First-principles data

formula & symmetry & case & experimental value & functional & result \\
\hline
SeO2 & P42/mbc & - & formation enthalpy = -225.4 kJ/mol (298 K) & r2SCAN & formation energy -0.70 eV per atom \\
rock-salt magnesium selenide & - & - & - & r2SCAN & average volume per atom 20.5 Å^3/atom \\
monoclinic cadmium metatitanate (CdTiO$_3$) & P2$_1$/c & - & CdTiO3 (phase not stated): formation enthalpy = -1231.8 kJ/mol (298 K) & r2SCAN & formation energy -2.49 eV per atom \\
tetragonal LaTeBr & P4/nmm & - & - & r²SCAN+D4 & net spin moment 0.00 μB/atom \\
orthorhombic yttrium monoaluminate & - & - & - & HSE06 & calculated band gap E$_g$ 7.43 eV \\
hexagonal NbNiB & P$\bar{6}$2m & - & - & r2SCAN & formation energy -0.52 eV per atom \\
CuMnVO4 & Cmcm & - & - & PBEsol+DMFT at 600 K & proportion of states on the magnetic ions at the poorer edge of the DMFT band gap, defined as 0 if the gap is absent or set by a broad band 1 %; DMFT average long-lived local moment per Mn atom 4.8 μ_B \\
trigonal Fe$_3$Cr$_5$S$_{12}$ & P$\bar{3}$ & - & - & r2SCAN & maximum local moment m$_{max}$ 3.64 μ_B; saturation magnetisation μ_0M_s 0.13 T; energy change from FM to the most stable non-FM ordering -117 meV per magnetic atom \\
cubic YAgTe$_2$ & Fd$\bar{3}$m & - & - & HSE06 & calculated smallest direct band-gap energy E$_g$,dir 1.93 eV \\
trigonal Cs$_4$HgBi$_2$ & P$\bar{3}$m1 & - & - & r²SCAN+rVV10 & ρ$_{calc}$ 5.60 g/cm3; energy above the convex hull of competing phases -21 meV atom⁻¹; cohesive energy (E$_{coh}$) 1.80 eV per atom \\
rhombohedral RbAgLa$_2$Se$_4$ & R3m & - & - & r²SCAN+rVV10 & net spin moment 0.00 μB/atom \\
monoclinic TlCoMn$_3$O$_8$ & Cm & - & - & r²SCAN+rVV10 & B$_0$ 170 GPa \\
Ni3Al2O8 & C2/m & - & - & r²SCAN+U & formation energy -1.69 eV per atom \\
CaSnO3 & Pnma & - & volume = 12.42 Å³/atom (diffraction) & PBE & average volume per atom 12.8 Å^3/atom \\
rhombohedral CsCd$_4$As$_3$ & R$\bar{3}$m & - & - & r²SCAN+rVV10 & net spin moment 0.00 μB/atom \\
cubic Nd$_2$CuZn & Fm$\bar{3}$m & - & - & r2SCAN & G 26 GPa; Young modulus 68 GPa \\
tetragonal silver tetrafluoroaurate (AgAuF$_4$) & I4/mcm & - & - & rev-vdW-DF2 & net spin moment 0.00 μB/atom \\
spinel ZnCr$_2$Se$_4$ & - & double counting: following, kelvin: 600 & ZnCr2Se4 (spinel, Fd-3m): optical gap = 1.3 eV (298 K) & PBEsol+DMFT at 600 K, paramagnetic & DMFT band gap in the paramagnetic phase 1.1 eV; largest persistent on-site moment along one axis in the paramagnetic DMFT solution 3.2 μ_B; largest single-axis instantaneous local moment from dynamical mean-field theory 3.42 μ_B \\
trigonal MnPb$_4$ & P$\bar{3}$m1 & - & - & r2SCAN & net spin moment 0.00 μB/atom \\
SrAuBi & P-6m2 & - & SrAuBi (P63/mmc): volume = 28.80 Å³/atom (diffraction) & r2SCAN & average volume per atom 30.7 Å^3/atom \\
CsCo2ClF5 & Cc & - & - & r2SCAN & ρ$_{calc}$ 4.15 g/cm3; energy above the convex hull of competing phases 43 meV atom⁻¹; cohesive energy (E$_{coh}$) 4.00 eV per atom; density of states at the Fermi level 0.36 per eV per atom \\
K3Na(NO3)4 & R-3 & - & - & r²SCANh & formation energy -1.01 eV per atom \\
tetragonal Rb$_4$Ti$_3$F$_{13}$ & I$\bar{4}$m2 & - & - & r²SCAN+U & ρ$_{calc}$ 3.50 g/cm3; energy above the convex hull of competing phases 42 meV atom⁻¹ \\
ZrNiCu2Be2 & Cmmm & - & - & r2SCAN & calculated band gap E$_g$ 0.00 eV \\
monoclinic Tl$_5$O$_2$I & P2$_1$/m & - & - & r²SCAN+rVV10 & ρ$_{calc}$ 9.01 g/cm3; cohesive energy (E$_{coh}$) 3.02 eV per atom \\
tetragonal YMnCo & I4$_1$md & - & - & r2SCAN & ρ$_{calc}$ 6.09 g/cm3; cohesive energy (E$_{coh}$) 3.96 eV per atom; density of states at the Fermi level 0.52 per eV per atom \\
TlTm2SCl5 & P-1 & - & - & PBE & ρ$_{calc}$ 4.60 g/cm3; energy above the convex hull of competing phases -1 meV atom⁻¹ \\
trigonal Ba$_2$Be$_2$O(BO$_3$)$_2$ & P312 & - & - & HSE06 & calculated smallest direct band-gap energy E$_g$,dir 5.82 eV \\
CsCu3Se2 & P-3m1 & - & - & r2SCAN & high-frequency dielectric constant ε$_∞$ (r2SCAN) 5.30 \\
orthorhombic Na$_2$BaCdBi$_2$ & Pmc2$_1$ & - & - & r²SCAN+rVV10 & formation energy -0.67 eV per atom \\
monoclinic K$_2$TiS$_3$ & C2/m & - & - & r2SCAN & net spin moment 0.00 μB/atom \\
orthorhombic NiPt$_3$O$_6$ & Cmmm & - & - & r²SCAN+U & maximum local moment m$_{max}$ 1.73 μ_B; saturation magnetisation μ_0M_s 0.00 T; energy change from FM to the most stable non-FM ordering -4 meV per magnetic atom \\